First-principles data

crystal & symmetry & case & measured & functional & remark & result \\
\hline
AlTc2Ti & Fm-3m, cubic & - & - & r²SCAN & - & bulk modulus 209 GPa \\
ReB3 & P-6m2, hexagonal & (20-21)-oriented surface & - & GGA-PBEsol & - & surface energy 3.62 J/m2 \\
Ca48HfAl17 & P-1 & - & - & r²SCAN & - & shear modulus 19 GPa; Young's modulus 47 GPa \\
Co4Zr4Si7 & I4/mmm, tetragonal & - & - & r²SCAN & - & density 6.34 g/cm³; energy above competing phases 11 meV/atom; cohesive energy 5.71 eV/atom; states at Fermi level 0.37 per eV per atom \\
MoW6Si14N28 & R3, rhombohedral & (0001)-oriented surface & - & r²SCAN+rVV10 & - & surface energy 0.21 J/m2 \\
ScAcS3 & Pnma, orthorhombic & (100)-oriented surface & - & r²SCAN+rVV10 & - & surface energy 0.87 J/m2 \\
ThSrB4C2 & R-3m, rhombohedral & - & - & r²SCAN & - & net magnetic moment 0.00 μB/atom \\
Ta3Al2C & P4132 & - & - & r²SCAN & - & bulk modulus 219 GPa \\
Fe7Mn3Ge6 & P-62m, hexagonal & - & - & r²SCAN & - & formation energy -0.04 eV/atom \\
Cd5Mg2Sb2Te4 & C2/c, monoclinic & - & - & r²SCAN+rVV10 & - & calculated band gap 0.91 eV \\
ZnThAsN & P6_3mc, hexagonal & - & - & r²SCAN & - & energy of the cheapest swap of two unlike atoms 4.07 eV \\
BiP7 & P2_13, cubic & - & - & HSE & - & calculated band gap 2.08 eV \\
AlGaTbNdO6 & P2_1, monoclinic & - & - & HSE & 4f levels left out & calculated least direct gap 6.85 eV \\
Ti15S28 & P312, trigonal & orbitals: S Ti & - & r²SCAN+rVV10 & - & share of S s in the states at a free layer's Fermi level 1 %; share of S p in the states at a free layer's Fermi level 16 %; share of Ti s in the states at a free layer's Fermi level 1 %; share of Ti d in the states at a free layer's Fermi level 79 % \\
Ge2Se3S & P42/nmc & - & - & r²SCAN+rVV10 & - & density 4.55 g/cm³; energy above competing phases 36 meV/atom; cohesive energy 3.49 eV/atom \\
HgC12F23 & P-1, triclinic & gap: HSE06, wavelength: 589, thickness: 500 & - & r²SCAN with independent particles and HSE06's gap, at 589 nm & - & refractive index at 589 nm, if that lies below the direct gap 1.52; birefringence at 589 nm, if that lies below the direct gap 0.206 \\
Ga13Tb4 & P4/mmm, tetragonal & - & - & r²SCAN & - & shear modulus 37 GPa; Young's modulus 94 GPa \\
Sr2Ba2NaSiS4 & P-4, tetragonal & - & - & HSE & - & calculated band gap 1.47 eV \\
TlHf2B3 & P-3m1, trigonal & - & - & r²SCAN & - & net magnetic moment 0.00 μB/atom \\
Ti2GeMoP6O24 & R3, rhombohedral & - & - & r²SCAN+U+rVV10 & - & calculated least direct gap 2.42 eV \\
LaBi8Fe7(BO3)16 & P-1 & - & - & r²SCAN+U & with spin-orbit coupling & energy above competing phases 31 meV/atom \\
Co3Fe4Sc & P4/mmm, tetragonal & - & - & r²SCAN & - & largest atomic moment 3.08 μB; magnetisation 0.00 T; size of the spin polarisation at Fermi level 0.00 %; lead of parallel spins over the best other order -11 meV per magnetic atom \\
tetragonal In2S3 & - & (110)-oriented surface & - & r²SCAN+rVV10 & - & surface energy 0.51 J/m2 \\
GaY3S6 & Cmc2_1, orthorhombic & - & band gap 2.88 eV (powder, optical absorption edge) & HSE & - & calculated band gap 3.09 eV \\